Calculations on HgMgSnSe2S2 (space group C2) with GGA-PBE yield an electron band mass of 0.19 m0.
Calculations on a freestanding sheet of MoSSe (in-plane strain: -2%, biaxial) with PET-OMAD-S (machine-learned potential) yield an energy relative to the unstrained structure of 11.74 meV per atom and a mean in-plane 2D stress (positive = tensile) of -3.336 N/m.
Calculations on rock-salt CaTe with GGA-PBEsol yield a mean atomic volume of 31.8 Å³/atom. In the lab, it shows a volume of 31.93 Å³/atom (diffraction).
Calculations on alpha-SnSe (space group Pnma) (under biaxial strain of +1.2% in the (100) plane) with rev-vdW-DF2 yield an electron band mass of 0.17 m0.
Calculations on defect chalcopyrite CdGa2Se4 (space group I-4) (-1.5% biaxial strain in the (001) plane, other dimensions held) with GGA-PBE yield an average nearest-neighbor distance ⟨d_NN⟩ of 2.477 Å, a min. Cd–1NN distance of 2.666 Å and a maximum distance from Cd to its first-shell neighbors of 2.666 Å.
Calculations on Ga4N3As (space group P3m1) with r²SCAN yield a theoretical density of 5.934 g/cm3, an average nearest-neighbor distance ⟨d_NN⟩ of 2.010 Å, an a-axis lattice constant of 3.366 Å, a c lattice constant of 11.29 Å and an average As-site bond length (4 nearest neighbors) of 2.343 Å.
With PET-MAD-S 1.6 (machine-learned potential), we obtain for In4PAs2Sb (space group Pm) a bulk modulus B of 54 GPa.
Calculations on MgCdSn2P4 (space group I-4) (+3% biaxial strain in (001), no Poisson relaxation) with HSE06@PBE yield a theoretical E_g (direct) of 1.242 eV.
Calculations on In2GaAlN4 (space group Cm) (under biaxial strain of +2.4% in the (001) plane) with GFN1-xTB (tight binding) yield an energy relative to the unstrained structure of 7.145 meV per atom and a ⟨σ_∥⟩ (tension positive) of 3.152 GPa.
With SevenNet-0 (machine-learned potential), we obtain for Fe4PtNi3 (space group C2/m) (under biaxial strain of +1.5% in the (001) plane) an energy relative to the unstrained structure of 2.895 meV per atom and a ⟨σ_∥⟩ (tension positive) of 2.603 GPa.
With optB88-vdW, we obtain for NbMo2CN2 (space group P3m1) a theoretical electronic band gap of 0.00 eV.
Calculations on AlBN2 (space group P3m1) (under biaxial strain of -2% in the (0001) plane) with GGA-PBEsol yield a mean atomic volume of 7.9 Å³/atom.
Calculations on chalcopyrite CdSiAs2 (space group I-42d) with AM05 (remark: without LO-TO splitting) yield an ω_max(Γ) of 386 cm^-1.
Calculations on CdZn2Se3 (space group P3m1) (uniaxial [11-20] strain of +1%) with Stillinger-Weber (force field) yield an energy relative to the unstrained structure of 0.687 meV per atom and a longitudinal stress in uniaxial tension (+) or compression (−) of 0.907 GPa.
With PET-OMat-S (machine-learned potential), we obtain for Fe2PdPtNi4 (space group Pmm2) a frequency of the lowest Γ-point optical mode (negative values denote imaginary frequencies) of 104.5 cm^-1.
With PBE+D3(BJ), we obtain for HgCdTe2 (space group R3m) (at the lattice parameters of PbCdTe2) (remark: doubtful) a theoretical electronic band gap of 0.30 eV.